| formula | symmetry | theory | average volume per atom [Å³ per atom] | expt. |
|---|---|---|---|---|
| Rb2Pd(CN)4 | P-1, triclinic | DFT-HSE06 | 26 | - |
| HfNCl | R-3m | r2SCAN+rVV10 | 17 | - |
| BaAu2Si2 (barium gold silicide) | I4/mmm, tetragonal | DFT-r2SCAN | 22 | - |
| Os2BeB | P-6m2 | DFT-r2SCAN | 11 | - |
| intermetallic BaTl4 | C2/m, monoclinic | DFT-r2SCAN | 32 | volume = 30.98 Å³/atom (293 K, diffraction) |
| intermetallic Li5Ba | P6/mmm, hexagonal | DFT-r2SCAN | 30 | - |
| BaMgTa2O6 (barium magnesium tantalum oxide) | R3, rhombohedral | DFT-r2SCAN | 13 | - |
| Li2BeSiS4 | Pmn2_1, orthorhombic | DFT-r2SCAN | 18 | - |
| Li2SrCu2P2 | R-3m | r2SCAN+rVV10 | 16 | - |
| Na2O2 (sodium oxide) | C2/m, monoclinic | DFT-r2SCAN | 14 | Na2O2 (P-62m): volume = 12.40 Å³/atom (diffraction) |
| Ti2O3F | P4/mmm, tetragonal | DFT-r2SCAN | 11 | - |
| In2SeS2 | I4_1md, tetragonal | r2SCAN+rVV10 | 30 | - |
| RbLaO2 (rubidium lanthanum oxide) | R-3m, rhombohedral | DFT-HSE06 | 20 | volume = 19.82 Å³/atom (diffraction) |
| Ti2Mo3Ge3 | Fmm2 | r2SCAN+rVV10 | 15 | - |
| Nb4CoBe | F-43m | DFT-r2SCAN | 15 | - |
| RbCaAs | P4/nmm | DFT (LDA) | 32 | - |
| Au3TaTe4 (gold tantalum telluride) | P-43m, cubic | r2SCAN+rVV10 | 30 | - |
| RbLi3TiSe4 (rubidium lithium titanium selenide) | P-43m, cubic | r2SCAN+rVV10 | 30 | - |
| ThSbTe2 | Cmcm, orthorhombic | DFT-PBEsol | 30 | - |
| Ba3TiSi2O9 | C2/c, monoclinic | r2SCAN+rVV10 | 18 | - |
| ordered K0.5Na0.5AsH2 | C2/c, monoclinic | r2SCAN+rVV10 | 18 | - |
| intermetallic CsPb7 | R-3m, rhombohedral | DFT-r2SCAN | 37 | - |
| BaAu2GeS4 | I222, orthorhombic | r2SCAN+rVV10 | 25 | - |
| intermetallic NaScAl6 | Fm-3m, cubic | DFT-PBEsol | 18 | - |
| SrCa2Bi2 | P-3m1 | DFT-PBEsol | 37 | - |
| CdI2 (cadmium iodide) | R-3m, rhombohedral | r2SCAN+rVV10 | 36 | volume = 35.47 Å³/atom (diffraction) |
| ordered Sn0.5Ge0.5F2 | Aem2, orthorhombic | rev-vdW-DF2 | 17 | - |
| B33 HfNi | Cmcm | DFT-r2SCAN | 16 | - |
| NaBiTe2 (sodium bismuth telluride) | I4_1/amd, tetragonal | r2SCAN+rVV10 | 32 | - |
| CaZnSb2 (calcium zinc antimonide) | P4/nmm, tetragonal | DFT-PBEsol | 25 | - |
| NaLiTe (sodium lithium telluride) | P6_3mc, hexagonal | r2SCAN+rVV10 | 24 | NaLiTe (Pnma): volume = 25.07 Å³/atom (diffraction) |
| CaMg2OsH8 (calcium magnesium osmium hydride) | P-3m1, trigonal | DFT-r2SCAN | 10 | - |